Simulation summary

Task: estimate the PBEsol result for WP2 (C2/m).
Answer: minimum first-shell coordination distance d$_{min}$ of W 2.457 angstrom and distance from W to its farthest first-shell neighbor 3.151 angstrom

Task: estimate the LDA result for ordered AgInS$_{0.5}$Se$_{1.5}$ (No. 5).
Answer: a 13.01 angstrom, cell length b 5.950 angstrom, unit-cell edge length c 5.903 angstrom, crystal density 5.804 g/cm³, mean nearest-neighbour distance 2.504 angstrom and β (conventional cell) 116.5 deg

Q: What does PBE give for La2MnCoGa2 (P4/nmm)?
A: The a is 4.266 angstrom and the unit-cell edge length c is 14.56 angstrom.

Q: What does PBE give for Cs$_2$MnS$_2$ (No. 72) (remark: not the ground state)?
A: The net magnetization is 1.00 Bohr magnetons per atom.

As measured, AsI3 (BiI3 type, rhombohedral, R-3) at ambient pressure has a = 7.187, c = 21.39 Å (hexagonal axes). As measured, AsI3 (D0_5, trigonal, R-3) at ambient pressure has a density of 4.702 g/cm³.
Task: estimate the r2SCAN+D3(BJ) result for AsI3 (R-3) (at 0.5 GPa).
Answer: a 7.095 angstrom, unit-cell edge length c 20.07 angstrom and crystal density 5.188 g/cm³

Q: What does PBEsol+D3(BJ) give for a two-dimensional (2D) nanosheet of Al$_2$NCl?
A: The computed smallest valence-to-conduction band gap at the same k-point is 2.533 eV.

Q: What does LDA+U give for ScCu2InO4 (C2/m) (-3% biaxial strain in the (010) plane)?
A: The effective mass of electrons is 0.50 m_0.

Task: estimate the HSE06 result for YScAlN$_3$ (No. 156).
Answer: computed electronic band gap 1.32 eV

Q: What does PBE give for Heusler Ni$_2$CuSb?
A: The volume is 13.5 A^3/atom.

Task: estimate the PBEsol result for In3AlSb2As2 (C2) (-0.8% biaxial strain in the (100) plane) (remark: doubtful: the gap is so narrow that the bands may be crossed or inverted).
Answer: computed smallest valence-to-conduction band gap at the same k-point 0.132 eV

Q: What does rev-vdW-DF2 give for W$_2$Ta (No. 69) (on the lattice of W2Mo)?
A: The electronic DOS in a window of about ±0.2 eV centered on the Fermi energy is 0.422 states/eV per atom and the average electron speed at the Fermi level is 8.315 10⁵ m/s.

Experimentally, unstrained Ta2O5 (Pmmm) has a volume of 12.73 Å³/atom (diffraction).
Task: estimate the PET-OMat-S+D3(BJ) (machine-learned potential) result for Ta$_2$O$_5$ (No. 65) (-1% biaxial strain in the (001) plane).
Answer: volume 13.7 A^3/atom

Task: estimate the MACE-MPA-0 (machine-learned potential) result for Sr2RuHfO6 (P4/mmm).
Answer: ΔE$_f$ -2.70 eV per atom

In experiments on unstrained RbYS2 (R-3m), a = 4.044 Å (X-ray diffraction).
Q: What does PBE give for RbYS$_2$ (No. 166) (+2% biaxial strain in the (11-20) plane)?
A: The a is 4.131 angstrom, the unit-cell edge length c is 23.49 angstrom, the crystal density is 3.475 g/cm³, the mean nearest-neighbour distance is 2.931 angstrom, the minimum first-shell coordination distance d$_{min}$ of S is 2.781 angstrom and the distance from S to its farthest first-shell neighbor is 2.817 angstrom.

Q: What does LDA give for ordered Sn$_{0.5}$Ge$_{0.5}$O$_2$ (No. 31) (+1% uniaxial strain along [100])?
A: The directional harmonic mean hole mass ⟨1/m$_h$*⟩⁻¹ is 1.400 m_0, the E(ε) − E(0) is 1.072 meV/atom and the uniaxial stress (tension positive) is 3.344 GPa.

As measured, unstrained ZnS (8H, P63mc) has a band gap of 3.83 eV.
Q: What does SCAN give for 8H-ZnS (No. 186) (+0.8% biaxial strain in the (0001) plane)?
A: The computed electronic band gap is 2.60 eV.